Crystal  Symmetry  System  Functional  Remark  Ionisation energy [eV]  measured
(01$\bar{1}$2) 3R-AlCuO$_{2}$ surface  -  -  r2SCAN  -  4.76  -
(010) monoclinic TiCoNaO$_{4}$ surface  P2$_{1}$/m, #11  non-spin-polarized  r2SCAN  -  2.17  -
(101) orthorhombic TiTl$_{2}$O$_{3}$ surface  Pnma, #62  -  r2SCAN  -  4.74  -
(01$\bar{1}$2) rhombohedral Sn$_{2}$Ra$_{3}$Te$_{6}$ surface  R$\bar{3}$c, #167  -  r2SCAN  -  4.45  -
(010) orthorhombic Al$_{4}$O$_{9}$B$_{2}$ surface  Cmc2$_{1}$, #36  -  r2SCAN  -  7.82  -
(001) monoclinic Bi$_{2}$Sb$_{2}$TeSe$_{5}$ surface  P2/m, #10  -  r²SCAN+rVV10  -  5.62  -
Cd2TiGeO6  P21/c  (201) surface  r2SCAN  -  7.13  -
(0001) ilmenite-type SnCaO$_{3}$ surface  -  -  r2SCAN  -  4.40  SnCaO3 (Pnma): ionisation energy 8.207 eV (film, 17 nm, in situ UPS)
CaB4O7  Pmn21  (010) surface  r2SCAN  -  6.54  -
CsTaWN4  P-3  (0001) surface  r²SCAN+rVV10  -  4.38  -
(001) orthorhombic Ge$_{2}$Si surface  Pmma, #51  -  r2SCAN  -  4.83  -
(110) half-Heusler TiFeTe surface  -  non-spin-polarized  r2SCAN  -  3.83  -
(0001) trigonal Zn$_{2}$CaSb$_{2}$ surface  P$\bar{3}$m1, #164  -  r2SCAN  -  4.53  -
(11$\bar{1}$) monoclinic GaSbO$_{4}$ surface  P2$_{1}$/c, #14  -  r2SCAN  -  8.11  -
Al4BiSb3  Pmn21  (010) surface  r²SCAN+rVV10  -  4.83  -
AlVO3  R-3  (01-12) surface  r2SCAN  -  4.27  -
(110) orthorhombic WSr$_{3}$N$_{4}$ surface  Pmn2$_{1}$, #31  -  r2SCAN  -  2.24  -
(211) cubic Ta$_{2}$Hg$_{2}$O$_{7}$ surface  Fd$\bar{3}$m, #227  -  r2SCAN  -  7.51  -
(100) monoclinic Ta$_{4}$SnO$_{11}$ surface  P2/c, #13  -  r2SCAN  -  6.47  -
(100) orthorhombic Cu$_{2}$SiTe$_{3}$ surface  Cmc2$_{1}$, #36  -  r2SCAN  -  4.56  -
(1$\bar{1}$0) triclinic Li$_{3}$SiSe$_{4}$ surface  P$\bar{1}$, #2  -  r²SCAN+rVV10  -  4.71  -
(010) monoclinic V$_{3}$InAg$_{2}$Ca$_{2}$O$_{12}$ surface  Cc, #9  -  r2SCAN  -  6.18  -
(100) alpha-Tb$_{2}$S$_{3}$ surface  -  -  r2SCAN  4f levels left out  6.42  -
TaO(BO3)  Imma  (101) surface  r²SCAN+rVV10  -  6.71  -